rSCAN gives ordered W0.4Mo0.6 [R-3m, no. 166] a density of states within about 0.2 eV of the Fermi level of 0.729 states/eV per atom.
SevenNet-0 (machine-learned potential) gives zinc-blende gallium(III) arsenide (remark: without LO-TO splitting) a highest zone-center phonon frequency of 217 cm-1. Experimentally, it has a highest zone-centre phonon of 269.1 cm⁻¹ (polycrystal, 295 K, micro-Raman).
PBEsol gives MoHfO5 [I4mm, no. 107] a calculated smallest direct gap of 0.927 eV.
GW (G₀W₀@PBE) gives Al2InAs3 [P3m1, no. 156] (+0.8% uniaxial strain along [0001]) a calculated band gap of 1.26 eV.